Calculations on Sn(SeO3)2 (P-3) with r²SCAN+rVV10 yield an atomic volume of 14.4 Å³/atom.
Calculations on Ca2LaYGa2O8 (P21/m) with HSEsol yield an atomic volume of 14.4 Å³/atom.
With HSE, we obtain for AlIrTa2O8 (Cmm2) an atomic volume of 10.7 Å³/atom.
Calculations on La2Ir (P-3m1) with r²SCAN yield an atomic volume of 35.5 Å³/atom.
With r²SCAN, we obtain for nickel monophosphide (Cmcm) an atomic volume of 12.7 Å³/atom. As measured, NiP (Pbca) has a volume of 12.72 Å³/atom (diffraction).
Calculations on KSc2OTe2 (P4/mmm) with r²SCAN yield an atomic volume of 25.7 Å³/atom.
Calculations on CuAl5Te8 (Pm) (without spin polarization) with r²SCAN+rVV10 yield an atomic volume of 30.3 Å³/atom.
Calculations on Mg2TeS (P-4m2) with HSE yield an atomic volume of 27.8 Å³/atom.
With r²SCAN, we obtain for HfZr3Sn4O12 (Pc) an atomic volume of 15.4 Å³/atom.
With r²SCAN, we obtain for YGe (Cmcm) an atomic volume of 24.5 Å³/atom.
With r²SCAN, we obtain for VNiRh (Imm2) an atomic volume of 12.4 Å³/atom.
Calculations on Ba2LuH3O2 (Cccm) with r²SCAN yield an atomic volume of 16.6 Å³/atom.
With r²SCAN, we obtain for Ca3Ir4Ge13 (Pm-3n) an atomic volume of 18.5 Å³/atom.
Calculations on MgZn7Ge4O16 (P2/m) with r²SCAN yield an atomic volume of 10.3 Å³/atom.
Calculations on MnTiO4 (Cmmm) with HSE yield an atomic volume of 9.7 Å³/atom.
With r²SCAN, we obtain for Pd2CuAg (R-3m) an atomic volume of 14.7 Å³/atom.
Calculations on Cu2HgGeTe2Se2 (C2) with r²SCAN+rVV10 yield an atomic volume of 25.4 Å³/atom.
Calculations on Hf9C8O2 (R-3m) with r²SCAN+rVV10 yield an atomic volume of 12.2 Å³/atom.
Calculations on Ti3NbN4 (I4/mmm) with r²SCAN yield an atomic volume of 9.8 Å³/atom.
Calculations on SrMgCdP2 (P21/m) with r²SCAN yield an atomic volume of 23.5 Å³/atom.
Calculations on Cu2Cd3Ge4S12 (I-4) with r²SCAN yield an atomic volume of 22.1 Å³/atom.
With r²SCAN, we obtain for AgZn6AlTe2S6 (Cm) an atomic volume of 22.0 Å³/atom.
With r²SCAN, we obtain for Ti2Ni3 (Cmcm) an atomic volume of 12.6 Å³/atom.
Calculations on zinc-blende GeSi (F-43m) with r²SCAN+rVV10 yield an atomic volume of 21.2 Å³/atom.
Calculations on barium oxide (P4/nmm) with r²SCAN yield an atomic volume of 20.5 Å³/atom.
Calculations on Ca2HgGa (Fm-3m) with r²SCAN yield an atomic volume of 25.5 Å³/atom.
Calculations on Ta17Se4S3 (P4mm) with r²SCAN yield an atomic volume of 18.2 Å³/atom.
With r²SCAN+rVV10, we obtain for Re4As6S3 (R3m) an atomic volume of 18.6 Å³/atom.
Calculations on Nb3N2 (I4/mmm) with r²SCAN yield an atomic volume of 12.3 Å³/atom.
Calculations on Li7MgScHf6N12 (C2) with r²SCAN yield an atomic volume of 10.5 Å³/atom.
With r²SCAN+rVV10, we obtain for Cs2LaNdSe4 (P2/m) an atomic volume of 35.0 Å³/atom.
With r²SCAN, we obtain for SrHf18C4N17 (C2/m) an atomic volume of 13.2 Å³/atom.